Task: estimate the rev-vdW-DF2 result for Pb(OH)Cl [C2/m].
Answer: mean atomic volume 17.7 Å^3/atom
Experiment gives it a volume of 17.49 Å³/atom (diffraction).

Q: What does r²SCAN+rVV10 give for ThOsC2 [#38]?
A: The mean atomic volume is 14.6 Å^3/atom.

Task: estimate the DFT (r2SCAN) result for LuCrSeS [#8].
Answer: mean atomic volume 23.0 Å^3/atom

Q: What does DFT (r2SCAN) give for orthorhombic RbClO4?
A: The mean atomic volume is 16.2 Å^3/atom.
Measurements on it find a volume of 16.82 Å³/atom (diffraction).

Task: estimate the DFT-PBEsol result for LiMgB [#216].
Answer: mean atomic volume 14.6 Å^3/atom

Q: What does r²SCAN+rVV10 give for LiLaPo2 [#156]?
A: The mean atomic volume is 36.6 Å^3/atom.

Task: estimate the DFT-PBEsol result for BaGaGe [#156].
Answer: mean atomic volume 26.9 Å^3/atom

Task: estimate the DFT (r2SCAN) result for InSe [#140].
Answer: mean atomic volume 28.3 Å^3/atom

Task: estimate the r²SCAN+D4 result for S4N4 [I-4m2].
Answer: mean atomic volume 19.8 Å^3/atom

Task: estimate the hybrid DFT (HSE06) result for Na2Ca3AgSb3 [#38].
Answer: mean atomic volume 27.6 Å^3/atom

Q: What does DFT (r2SCAN) give for YNbGe [#129]?
A: The mean atomic volume is 21.2 Å^3/atom.

Q: What does DFT (r2SCAN) give for CaPdAl [#57]?
A: The mean atomic volume is 20.9 Å^3/atom.

Q: What does r²SCAN+rVV10 give for LiBa2AgO4 [I4/mmm]?
A: The mean atomic volume is 15.8 Å^3/atom.

Task: estimate the DFT (r2SCAN) result for Li2NiNCl [#123].
Answer: mean atomic volume 13.7 Å^3/atom

Task: estimate the DFT (r2SCAN) result for Sc2CuAl [#225].
Answer: mean atomic volume 18.5 Å^3/atom

Q: What does r²SCAN+rVV10 give for NaGaBrCl3 [#8]?
A: The mean atomic volume is 27.0 Å^3/atom.

Q: What does DFT (r2SCAN) give for MoSe2O7 [#1]?
A: The mean atomic volume is 14.8 Å^3/atom.

Q: What does r²SCAN+D4 give for proton-ordered ice Ic (H2O)?
A: The mean atomic volume is 10.0 Å^3/atom.
Experimentally, H2O (R-3) has a volume of 8.32 Å³/atom (diffraction).

Q: What does DFT (r2SCAN) give for orthorhombic CsReO4?
A: The mean atomic volume is 20.6 Å^3/atom.

Q: What does DFT (r2SCAN) give for Sc3Ir [#62]?
A: The mean atomic volume is 21.4 Å^3/atom.

Task: estimate the DFT (r2SCAN) result for Sr2AlSbO6 [#139].
Answer: mean atomic volume 11.8 Å^3/atom

Task: estimate the rev-vdW-DF2 result for Sn2(BF4)Cl3 [#157].
Answer: mean atomic volume 19.1 Å^3/atom

Task: estimate the DFT (r2SCAN) result for K7SbS6 [#146].
Answer: mean atomic volume 33.3 Å^3/atom

Q: What does r²SCAN+rVV10 give for K3Cu3P2 [Cmcm]?
A: The mean atomic volume is 23.0 Å^3/atom.
Experimentally, K3Cu3P2 (R-3m) has a volume of 23.53 Å³/atom (diffraction).